formula  symmetry  system  functional  remark  result  measured
Ta₂WMoP₄  P6̄m2, no. 187  point defect Nb_{Ta}, 1 of 8 replaced  TPSS  -  DOS near EF (about ±0.4 eV) 0.421 states/eV per atom  -
RhCu₄Al₅ (110)  P4/m, no. 83  13.9 Å thick film  HISS  -  computed VBM–CBM gap 0.00 eV  -
FePt5  P-62m  (10-10) surface, 16.5 Å film  r2SCAN+rVV10  -  surface energy 2.57 J m-2  -
Sc4NiCu3  P4/mmm  neutral Ni vacancy, 32-atom cell, from the pure elements  r2SCAN+rVV10  -  energy of formation 1.43 eV  -
In₄Sb₂Te₉  C2/m, no. 12  -  r2SCAN+rVV10  doubtful: it includes the strain energy of another functional's geometry  E_f -0.30 eV/atom  -
Ruddlesden–Popper Sr3Ti2O7  I4/mmm  -  LDA+U  -  computed largest spacing between adjacent energy levels near the Fermi level 2.170 eV; computed energy of the lowest unoccupied state relative to the highest occupied state 2.170 eV  band gap 3.44 eV (powder, 295 K, diffuse reflectance)
SrCl₄ (100)  P1̄, no. 2  15.3 Å thick film  PBEsol  -  surface energy 0.16 J m-2  -
La₃Si₂N₃O₄  I4̄m2, no. 119  neutral point defect Cuᵢ, simulation box of 60 atoms  HSE06  -  computed largest spacing between adjacent energy levels near the Fermi level 2.095 eV; computed energy of the lowest unoccupied state relative to the highest occupied state 0.000 eV  -
MgTaPd₆  P4/mmm, no. 123  point defect In_{Mg}, 1 of 4 replaced  WC  -  DOS near EF (about ±0.4 eV) 0.463 states/eV per atom  -
MgZn3SeTe3  Cm  (010) surface, 4.3 Å film  HISS  -  computed VBM–CBM gap 3.89 eV  -
CdZn₂SeTe₂  C222, no. 21  point defect As_{Se}, 1 of 4 replaced  r²SCAN  -  unit-cell parameter a 4.254 Å; b-axis lattice constant 7.441 Å; cell length c 9.745 Å; ⟨dNN⟩ (dopant site, 4-fold coordination) 2.480 Å; ΔV/V (per-atom volumes) -0.415 %  -
BiGaO₃  Cm, no. 8  neutral point defect V_{Bi}, simulation box of 30 atoms  r²SCAN  -  net magnetic moment of the simulation cell (spin only) 1 μB; maximum local spin moment 0.224 μB  -
ZrTi₆N₇  I4/mmm, no. 139  point defect C_{N} (site 1 of 4), dopant: C, 14.3%  r²SCAN  -  unit-cell parameter a 3.052 Å; cell length c 30.14 Å; ⟨dNN⟩ (dopant site, 6-fold coordination) 2.128 Å; ΔV/V (per-atom volumes) 0.947 %  -
Rh₂ZnB  P2₁/m, no. 11  neutral point defect Rh_{Zn}, simulation box of 32 atoms  SOGGA11  -  DOS near EF (about ±0.4 eV) 0.472 states/eV per atom  -
TiFe₄In  F4̄3m, no. 216  neutral point defect Ti_{In}, vs. pure elements, 24 atoms/cell  r2SCAN+rVV10  doubtful: it includes the strain energy of another functional's geometry  energy of formation -0.88 eV  -
Ti₆CuTe₂ (101̄0)  P6̄2m, no. 189  12.2 Å thick film  HISS  -  WF 3.78 eV  -
Cd₂Zn₂S₃Se (112̄0)  R3m, no. 160  4.0 Å thick film  HISS  -  ionization energy 6.95 eV  -
NbMn2  P63/mmc  (10-10) surface, 4.1 Å film  LDA  doubtful: it includes the strain energy of another functional's geometry  surface energy 3.77 J m-2  -
Nb₂CrMn  Fm3̄m, no. 225  neutral point defect V_{Mn}, vs. pure elements, 32 atoms/cell  PBEsol  doubtful  energy of formation 2.49 eV  -
Sn₄TeS₇  P3m1, no. 156  isolated sheet, 1 layer thick  rVV10  -  cleavage energy 0.35 J m-2  -
Rb₃KZn₂Ge₂  Pm, no. 6  -  r²SCAN  -  unit-cell parameter a 6.588 Å; b-axis lattice constant 6.310 Å; cell length c 6.823 Å  -
Te4O9  R-3  Pb substituting for Te (6-fold site), 1 in 8  HLE17  -  net magnetic moment of the simulation cell (spin only) 2 μB; maximum local spin moment 0.207 μB  -
LiNbO3-type magnesium titanium trioxide  -  point defect Cd_{Ti}, 1 of 8 replaced  r²SCAN  -  E_onset (α = 10 μm⁻¹) 0.779 eV; R at 589 nm 9.076 %; real refractive index (589 nm) 1.830; extinction coefficient at 589 nm 0.204; real refractive index (193 nm) 2.016; extinction coefficient at 193 nm 0.709  -
BaLa₂ZnS₅  I4/mcm, no. 140  point defect Ca_{La}, 1 of 8 replaced  SevenNet-l3i5 (machine-learned potential)  -  substitution energy 1.18 eV  -
CrV₂MoO₆  R3, no. 146  point defect In_{Mo}, 1 of 4 replaced  SOGGA  not the ground state; doubtful  net magnetic moment of the simulation cell (spin only) 19 μB; maximum local spin moment 2.684 μB  -
Y₃Zn₂Ga (112̄0)  P3̄m1, no. 164  10.0 Å thick film  r²SCAN  -  DOS near EF (about ±0.2 eV) 0.942 states/eV per atom  -
Ca2Ru2O7  I41/amd  Gd substituting for Ca, 1 in 8  PBEsol  doubtful  DOS near EF (about ±0.4 eV) 0.562 states/eV per atom; net magnetic moment of the simulation cell (spin only) 8.381 μB  -
Ca₂AuGe₂ (010)  C2/m, no. 12  8.9 Å thick film  r²SCAN  -  WF 3.38 eV  -
Li₂CdGe  Fm3̄m, no. 225  neutral point defect Cd_{Li}, vs. pure elements, 32 atoms/cell  LAK  doubtful: it includes the strain energy of another functional's geometry  energy of formation 1.08 eV  -
Ag₂Cu₄Al  R3m, no. 160  -  PET-OMat-S (machine-learned potential)  -  C44 28.87 GPa; ν_VRH 0.383; polycrystalline longitudinal sound velocity 4.260 km/s; speed of sound (shear waves, polycrystal) 1.854 km/s; elastic-constant Debye temperature TD 257.5 K  -
Nb5Al  Cmmm  (010) surface, 13.6 Å film  HSEsol  -  computed VBM–CBM gap 0.00 eV  -
Pt3Ir2Co  Cmmm  -  MACE-MPA-0 (machine-learned potential)  -  Hill shear modulus 121.7 GPa; Young's modulus E in the Hill approximation 320.6 GPa; highest zone-center phonon frequency of the computed cell 199.2 cm^-1; ν_VRH 0.317; polycrystalline longitudinal sound velocity 4.819 km/s; speed of sound (shear waves, polycrystal) 2.496 km/s  -